Computed values

## rhombohedral NaCaCdInBr6 in R3, #146
HSE06 hybrid DFT results
calculated band gap: 3.18 eV

## monoclinic Al4GaNPAs3 in Cm, #8
DFT (PBEsol) results
volume: 19.4 Å³ per atom

## InGaB2As4 in Amm2
PET-MAD-S 1.6 (machine-learned potential) results
lowest optical phonon at the zone centre (negative if imaginary): 59.10 cm⁻¹

## tetragonal Ag2ZnPbTe4 in I-42m, #121, at 3 gigapascals
DFT (PBEsol) results
lowest optical phonon at the zone centre (negative if imaginary): 20.99 cm⁻¹

## cubic Mg7ZnSi4 in P-43m, #215
M08-SO results
calculated smallest direct gap: 1.688 eV

## BaMn2Sb2 in I4/mmm, +1% uniaxial strain along [100]
HSE06 hybrid DFT results
remark: not the ground state; doubtful
volume: 29.8 Å³ per atom

## cubic Sr3AsCl3 in Pm-3m, #221
DFT (PBEsol) results
remark: doubtful: two programs disagree under PBEsol
mean lattice thermal conductivity at 300 K: 3.082 W/(m K)
mean lattice thermal conductivity at 300 K with a single isotope of each element: 3.095 W/(m K)

## monoclinic Zr5Nb in C2/m, #12
DFT (PBEsol) results
remark: without LO-TO splitting
top optical phonon: 175 cm⁻¹

## hexagonal LiBaP in P6_3/mmc, #194
DFT (PBEsol) results
energy of formation: -0.95 eV per atom

## orthorhombic GaAl2N3 in Cmc2_1, #36, in the unit cell of InAl2N3
r2SCAN meta-GGA results
mean distance to the nearest neighbour: 1.962 Å
mean distance from the Ga site to its 4 nearest neighbours: 2.025 Å

## HfPdAgAl in F-43m, at 5 GPa
SevenNet-0 (machine-learned potential) results
volume: 16.7 Å³ per atom

## rhombohedral AgNCO in R-3, #148, at 4 gigapascals
r²SCAN+SOC results
calculated smallest direct gap: 3.348 eV

## orthorhombic Hf3TaC2N2 in Cmmm, #65
PET-OMat-S (machine-learned potential) results
energy of formation: -1.29 eV per atom

## Mo2CuC in P63/mmc
SevenNet-l3i5 (machine-learned potential) results
energy of formation: 0.11 eV per atom

## tetragonal LiCu2BiS4 in I-42m, #121, (001) in-plane biaxial strain of +1.5%
HSE06 hybrid DFT results
remark: doubtful
calculated smallest direct gap: 0.257 eV

## tetragonal Ba2MgO2I2 in I4/mmm, #139
DFT (PBEsol) results
hole mass (harmonic mean over directions): 0.698 m_e
shear modulus (Hill average): 18.76 GPa
Young's modulus (Hill average): 44.79 GPa
elastic constant C11: 80.43 GPa
elastic constant C12: 42.68 GPa

## cubic ZrAuCuZn in F-43m, #216
r2SCAN meta-GGA results
density of states within about 0.2 eV of the Fermi level: 0.339 states/eV per atom
mean Fermi velocity: 5.741 10⁵ m/s
Drude plasma energy (mean over directions): 4.259 eV
resistivity times mean free path, ρλ (mean over directions): 16.23 10⁻¹⁶ Ω m²

## γ-In2S3 in P-3m1
PET-MAD-S 1.6 (machine-learned potential) results
volume: 23.1 Å³ per atom
expt.: In2S3 (R-3c): volume 21.83 Å³/atom (diffraction)

## antiperovskite Ti3AlC
LAK results
volume: 14.8 Å³ per atom

## HfNi2Si2 in I4/mmm
HSEsol results
density of states within about 0.2 eV of the Fermi level: 0.330 states/eV per atom

## trigonal NaBiF6 in P312, #149
HSE06 hybrid DFT results
energy of formation: -2.21 eV per atom

## trigonal BAl3N3Sb in P3m1, #156
r²SCAN+rVV10 results
volume: 13.5 Å³ per atom

## orthorhombic YCoAl2 in Cmcm, #63
DFT (PBEsol) results
density of states within about 0.2 eV of the Fermi level: 0.744 states/eV per atom

## tetragonal Ba2Ag in I4/mcm, #140
HSE06 hybrid DFT results
remark: without LO-TO splitting
top optical phonon: 84 cm⁻¹